According to rVV10, Sc₂GeO₄ in R3̄m has a volume per atom of 14.7 Å³ per atom.
At the vdW-DF3-opt2 level, HfNb4 in C2/m shows a volume per atom of 18.5 Å³ per atom.
According to DFT-LDA, Sr₂Ir in Fm3̄m has a volume per atom of 29.0 Å³ per atom.
According to DFT (PBEsol), V₅Ag in Cmmm has a volume per atom of 13.6 Å³ per atom.
According to BEEF-vdW, CsCl-type InLa has a volume per atom of 31.6 Å³ per atom.
At the r2SCAN meta-GGA level, Al₂Ga₂SnSb₂Te in C2 shows a volume per atom of 29.7 Å³ per atom.
According to PBEsol+D3(BJ), chalcopyrite-type ZnGeP₂ has a volume per atom of 19.6 Å³ per atom. Experiment gives it a volume of 20.05 Å³/atom (diffraction).
At the DFT (PBEsol) level, TaNi₅ in C2/m shows a volume per atom of 11.4 Å³ per atom.
According to r2SCAN meta-GGA, Pt₃Pd₂Cu in P3̄m1 has a volume per atom of 14.6 Å³ per atom.
At the DFT (PBEsol) level, LaHgSbO in P4/nmm shows a volume per atom of 22.2 Å³ per atom.
According to BEEF-vdW, In₄Sn₂SeS in I4̄ has a volume per atom of 34.5 Å³ per atom.
At the DFT (PBEsol) level, Cu3In2FeS6 in C2 (remark: not the ground state) shows a volume per atom of 19.5 Å³ per atom.
According to MACE-MPA-0 (machine-learned potential), gamma-Ca₂SiO₄ in Pnma has a volume per atom of 14.2 Å³ per atom. Measurements on Ca2SiO4 (Pnma) find a volume of 14.02 Å³/atom (diffraction).
At the r²SCAN+D3(BJ) level, SnS₂ in R3̄m shows a volume per atom of 23.0 Å³ per atom.
At the TM level, Heusler LiAg₂In shows a volume per atom of 17.2 Å³ per atom. Experiment gives it a volume of 17.72 Å³/atom (diffraction).
According to BEEF-vdW, Ba₃SrTaNbO₉ in P3m1 has a volume per atom of 16.2 Å³ per atom.
At the PET-OMat-S (machine-learned potential) level, MgLaRu₂Ge₂ in P4mm shows a volume per atom of 20.1 Å³ per atom.
At the r²SCAN+rVV10 level, WSTe in R3m shows a volume per atom of 21.6 Å³ per atom.
According to HSE06 hybrid DFT, TaWIr₆ in P6̄m2 has a volume per atom of 14.4 Å³ per atom.
According to HSE06 hybrid DFT, PtRhB₂ in I4̄m2 has a volume per atom of 13.3 Å³ per atom.
At the PET-MAD-S 1.6 (machine-learned potential) level, Si2CGe in P-4m2 (at 7.5 GPa) shows a volume per atom of 14.2 Å³ per atom.
At the r2SCAN meta-GGA level, Pb₂Ti₃O₈ in C2/m (biaxial ε_∥ = +0.5%, (010) plane) shows a volume per atom of 14.0 Å³ per atom.
At the r²SCAN-L level, LaY₂NC₂ in P3̄m1 shows a volume per atom of 17.0 Å³ per atom.
According to HSE06 hybrid DFT, BaCuZnSn in R3m has a volume per atom of 26.4 Å³ per atom.
At the r2SCAN meta-GGA level, BeZn₃S₄ in P4̄3m (-0.8% [001] uniaxial strain) shows a volume per atom of 18.1 Å³ per atom.
At the r2SCAN meta-GGA level, PbSi₃ in P3m1 shows a volume per atom of 24.4 Å³ per atom.
At the r2SCAN meta-GGA level, AgCu2I4 in P-42m (+1.2% biaxial strain in the (001) plane) shows a volume per atom of 32.8 Å³ per atom.
At the DFT-LDA level, Rh₃Ga in P6₃/mmc shows a volume per atom of 13.3 Å³ per atom.
According to PET-OMAD-S (machine-learned potential), Sc3Ru2Cd in P4/mmm has a volume per atom of 17.6 Å³ per atom.
According to r2SCAN meta-GGA, MgCdZn₂O₄ in I4̄2m has a volume per atom of 12.8 Å³ per atom.
According to DFT (PBEsol), RbLi5H4At2 in C222 has a volume per atom of 17.7 Å³ per atom.
According to r2SCAN meta-GGA, NaHO in Cmc2₁ has a volume per atom of 9.9 Å³ per atom. Measurements on NaHO (P21/m) find a volume of 10.98 Å³/atom (diffraction).